| Formula | Space group | Case | Method | Remark | Result | experimental value |
|---|---|---|---|---|---|---|
| wurtzite AlP | P63mc | - | WC | - | C13 46.21 GPa; C33 172.6 GPa; C44 35.97 GPa; Poisson's ratio from the Hill-averaged bulk and shear moduli 0.283; Vickers hardness (empirical model) 6.664 GPa; longitudinal wave velocity of the polycrystalline aggregate 7.888 km s⁻¹ | AlP (F-43m): microindentation hardness 5.5 GPa |
| Co2Ni3Si10 | C2/m | +1% biaxial strain in the (001) plane | PET-OMat-S (machine-learned potential) | - | E_strain 1.336 meV atom⁻¹; direction-averaged in-plane stress σip (positive for tension) 1.719 GPa | - |
| silver chromium diselenide (AgCrSe2) | #160 | FM | LDA (VWN) | - | net magnetic moment μ 0.75 Bohr magnetons per atom | AgCrSe2 (hexagonal delafossite-type, polar R3m): saturation moment per atom 0.7 μB (single crystal, in a saturating field, pulsed-field magnetization) |
| In2AlAs2Sb | #156 | external pressure of 2 GPa | DFT-PBEsol | without LO-TO splitting | ω_max(Γ) 315 cm^-1 | - |
| CrMoO6 | #123 | - | DFT-PBEsol | - | crystal density 4.007 g/cc; mean nearest-neighbour distance 1.828 Å; lattice parameter a 3.708 Å; cell parameter along the c axis 7.353 Å; average of the 6 shortest interatomic distances from the Cr site 1.830 Å | - |
| half-Heusler HfPtGe | #216 | - | DFT-PBE | doubtful | mean clamped-ion dielectric constant 17.66; directionally averaged long-wavelength refractive index 4.203 | - |
| Nb4As3P | #5 | +1.6% (010) biaxial strain | DFT (r2SCAN) | - | volume 17.5 A^3/atom | - |
| In2Bi | P6/mmm | - | DFT (r2SCAN) | - | avg. Fermi velocity vF 10.35 10⁵ m/s | - |
| CoAu2InSn | #156 | - | DFT-PBE | - | volume 21.0 A^3/atom | - |
| TiSiC2 | #156 | - | DFT-PBE | - | C13 102.8 GPa; C33 351.5 GPa; C44 48.51 GPa; Poisson's ratio from the Hill-averaged bulk and shear moduli 0.304; longitudinal wave velocity of the polycrystalline aggregate 9.119 km s⁻¹; transverse wave speed cT in a polycrystalline solid 4.842 km s⁻¹ | - |
| PtNiSn2 | #164 | - | DFT-PBE | - | average DOS within approximately ±0.2 eV of the Fermi level 0.457 states/eV per atom; avg. Fermi velocity vF 7.962 10⁵ m/s | - |
| Sn3GeSi2N8 | #6 | - | PET-MAD-S 1.6 (machine-learned potential) | - | wavenumber of the lowest-lying optical phonon at the Brillouin zone centre (negative if imaginary) 69.61 cm^-1 | - |
| FePSe3 | #148 | -0.5% (0001) biaxial strain | DFT-PBEsol | doubtful | calculated energy gap 0.00 eV | unstrained FePSe3 (rhombohedral, R-3): optical gap 1.3 eV |
| WRe2SnTe8 | Pm | at 8 GPa | PBE+D3(BJ) | - | lattice parameter a 6.235 Å; cell length b 3.304 Å; cell parameter along the c axis 13.16 Å; crystal density 10.45 g/cc; mean nearest-neighbour distance 2.725 Å; d_min(Sn–first shell) 2.830 Å | - |
| RbTlBi2O4 | C2 | -1% uniaxial strain along [100] | HSE06@PBE | - | calculated energy gap 3.12 eV | - |
| W4SSe7 | #156 | +2.4% (0001) biaxial strain | GLLB-SC | - | effective mass of electrons 0.45 m₀ | - |
| BaCd2PSb | #156 | - | DFT-PBE | doubtful: it includes the strain energy of another functional's geometry | formation energy -0.54 eV atom⁻¹ | - |
| FeCoB2 | #31 | - | MACE-MPA-0 (machine-learned potential) | - | wavenumber of the lowest-lying optical phonon at the Brillouin zone centre (negative if imaginary) 183.9 cm^-1 | - |
| TaSbO5 | Pmma | - | DFT-PBEsol | without LO-TO splitting | ω_max(Γ) 960 cm^-1 | - |
| Ta2W2CN3 | #44 | - | SCAN | - | average DOS within approximately ±0.2 eV of the Fermi level 0.243 states/eV per atom | - |
| Cr2ZrCN2 | #107 | - | r²SCAN+rVV10 | - | net magnetic moment μ 0.89 Bohr magnetons per atom | - |
| GeSi3 | #160 | under biaxial strain of +4.5% in the (0001) plane, other dimensions fixed | GFN1-xTB (tight binding) | - | E_strain 45.86 meV atom⁻¹; direction-averaged in-plane stress σip (positive for tension) 6.087 GPa | - |
| hexagonal sodium antimonide | #194 | - | PET-OMat-S (machine-learned potential) | - | formation energy -0.43 eV atom⁻¹ | formation enthalpy -212.5 kJ/mol (solution calorimetry in 1 M HCl) |
| Ti3WNi2Al6 | #10 | - | PET-OMat-S (machine-learned potential) | - | wavenumber of the lowest-lying optical phonon at the Brillouin zone centre (negative if imaginary) 72.20 cm^-1 | - |
| TiFePd | Imma | on the lattice of ScFePd | DFT-PBE | doubtful | average DOS within approximately ±0.2 eV of the Fermi level 1.149 states/eV per atom; spin polarisation near the Fermi level -44.50 %; maximum local spin moment 2.588 Bohr magnetons | - |
| TiNbNO3 | #4 | at the lattice parameters of ZrNbNO3 | hybrid DFT (HSE06) | - | calculated energy gap 3.36 eV | - |
| β-cobalt aluminide | - | - | DFT-PBEsol | - | crystal density 6.345 g/cc; mean nearest-neighbour distance 2.444 Å; lattice parameter a 2.823 Å; average of the 8 shortest interatomic distances from the Al site 2.444 Å | density 6.14 g/cm³ (B2, from lattice parameters), a = 2.85 Å (CsCl type) |
| HfO2 | P42/nmc | - | GLLB-SC | - | calculated smallest direct gap 7.904 eV | HfO2 (phase not stated): smallest direct gap 5.9 eV |
| ScIn2GaO6 | #146 | - | DFT-PBE | - | lattice parameter a 5.399 Å; cell parameter along the c axis 14.36 Å; crystal density 6.049 g/cc; mean nearest-neighbour distance 2.067 Å | - |
| LiAuTa2O6 | #146 | - | HSE03 | - | calculated energy gap 2.74 eV | - |
| Ag2CoInF7 | #74 | - | PBE+U | - | lattice parameter a 7.619 Å; cell length b 10.85 Å; cell parameter along the c axis 8.033 Å | a = 7.544, b = 10.72, c = 7.851 Å (powder, on the paper's own axes) |
| tetragonal PTO | #99 | +2% (001) biaxial strain | DFT-PBEsol | doubtful; without LO-TO splitting | ω_max(Γ) 609 cm^-1 | unstrained PbTiO3 (tetragonal, P4mm): highest zone-centre phonon 794 cm⁻¹ (single crystal, A1(LO3) mode, Raman) |